Compound & Symmetry & Case & Functional & Remark & Result & experiment \\
\hline
Cs & Im-3m & -0.8% uniaxial strain along [001] & r²SCAN & doubtful & volume 122.4 Å³/atom & unstrained Cs (Im-3m): volume 110.45 Å³/atom (5 K, diffraction) \\
AsIn7P6 & Cm, No. 8 & - & PBEsol & - & energy of formation -0.21 eV/atom & - \\
w-boron nitride & P63mc, No. 186 & +1.6% (11-20) biaxial strain & GFN1-xTB (tight binding) & - & volume 6.1 Å³/atom & unstrained BN (F-43m): volume 5.91 Å³/atom (diffraction) \\
InO3Sc & C2/m, No. 12 & - & rSCAN & - & mean electron mass 0.43 m_e & - \\
GaInS3 & Cm, No. 8 & - & LDA & - & density 4.571 g/cm³; mean distance to the nearest neighbour 2.378 Å; lattice constant a 15.54 Å; lattice constant b 3.718 Å; lattice constant c 7.220 Å; β of the conventional cell 102.1 ° & - \\
Al4NiPtRu2 & Pm, No. 6 & - & MACE-MPA-0 (machine-learned potential) & doubtful: it relaxed to a cell whose proportions differ from the given one's by over 8% & bulk modulus 139 GPa & - \\
ZrTiN & Cmmm & - & PBE & - & density of states within about 0.2 eV of the Fermi level 0.542 states/eV per atom & - \\
AuNi2TiZn2 & P4mm, No. 99 & -2.4% (100) biaxial strain & PBE & - & volume 13.8 Å³/atom & - \\
Cu4Pb2Zr3 & P-62m, No. 189 & - & SevenNet-0 (machine-learned potential) & - & bulk modulus 92 GPa & - \\
In2SeTe & R3m, No. 160 & - & optB86b-vdW & - & lowest optical phonon at the zone centre (negative if imaginary) 33.42 cm⁻¹ & - \\
BiSbSe3 & - & sheet, +2% uniaxial strain along a shortest lattice vector, other dimensions held & r2SCAN+D3(BJ) & - & calculated smallest direct gap 1.219 eV & - \\
HfSn2Te8Zr & - & free-standing 2D crystal, both in-plane lattice constants changed by -1.5% & LDA & - & work function 5.25 eV & - \\
O6Pb2SnZr & I4mm, No. 107 & - & vdW-DF-cx & - & calculated band gap 2.35 eV & - \\
CuTe2Y & P3m1, No. 156 & -1.2% (10-10) biaxial strain & PET-MAD-S 1.6+D3(BJ) (machine-learned potential) & without LO-TO splitting & top optical phonon 194 cm-1 & - \\
Al2CaO6Zr & P4/mmm, No. 123 & - & MACE-MPA-0+D3(BJ) (machine-learned potential) & - & elastic constant C44 140.3 GPa & - \\
CdZnSSe & R3m & - & vdW-DF-cx & - & hole mass (harmonic mean over directions) 0.261 m_e & - \\
As2CrFe & Pmc21, No. 26 & - & SCAN & - & largest spin moment on one atom 2.507 μB & - \\
A15-type GeV3 & - & under uniaxial strain of +2% in the [111] direction & TPSS & - & density of states within about 0.2 eV of the Fermi level 1.472 states/eV per atom & - \\
thallium monoselenide (TlSe) & P63/mmc, No. 194 & +0.5% (0001) biaxial strain & r²SCAN & - & strain normal to the (0001) plane -0.379 % & - \\
MoTe8V2W & Pmm2, No. 25 & - & PBEsol & doubtful & density of states within about 0.4 eV of the Fermi level 0.534 states/eV per atom & - \\
2H-LiNbS2 & - & - & PBEsol & - & lowest optical phonon at the zone centre (negative if imaginary) 61.16 cm⁻¹ & - \\
Ti3Ta3C4N2 & P4mm & - & PET-OMat-S (machine-learned potential) & - & elastic constant C44 135.1 GPa & - \\
BaO9Pb2Ti3 & Cmmm, No. 65 & - & PBEsol & doubtful: it includes the strain energy of another functional's geometry & energy of formation -2.69 eV/atom & - \\
InN6Sc4Y & Cm, No. 8 & - & PBEsol & - & volume 12.0 Å³/atom & - \\
Cu2TaZr & P4mm, No. 99 & under 6 GPa pressure & revPBE & - & density of states within about 0.4 eV of the Fermi level 0.887 states/eV per atom & - \\
FeRu & P4/mmm, No. 123 & under uniaxial strain of -0.5% in the [100] direction & PBEsol & doubtful & density of states within about 0.2 eV of the Fermi level 1.349 states/eV per atom; mean Fermi velocity 4.436 10⁵ m/s; energy relative to the unstrained cell 0.517 meV/atom; uniaxial stress, positive in tension -2.589 GPa & - \\
Hf2N2S & P-3m1, No. 164 & - & SevenNet-0 (machine-learned potential) & - & energy of formation -1.81 eV/atom & - \\
Mn2Fe3Ni7 & Fmmm & +1% biaxial strain in the (001) plane & PBEsol & - & longest distance from Mn to its first shell of neighbours 2.538 Å; strain normal to the (001) plane -0.619 % & - \\
Cu8Mg3Pd & P-4m2, No. 115 & - & revPBE & - & density of states within about 0.4 eV of the Fermi level 0.348 states/eV per atom & - \\
Ba2O6TaTi & P4/mmm, No. 123 & -1.5% (001) biaxial strain & vdW-DF-cx & - & density of states within about 0.2 eV of the Fermi level 0.207 states/eV per atom; energy relative to the unstrained cell 7.762 meV/atom; mean in-plane stress, positive in tension -6.445 GPa & - \\
2H graphite (carbon) & - & +1% (0001) biaxial strain & LDA & without LO-TO splitting & top optical phonon 1552 cm-1 & unstrained C (hexagonal graphite, P63/mmc): highest zone-centre phonon 1588 cm⁻¹ (298 K, E1u mode, infrared-active, infrared reflectance) \\
MgTi4O8 & R-3m & -0.8% biaxial strain in the (0001) plane & r²SCAN & - & volume 11.1 Å³/atom & - \\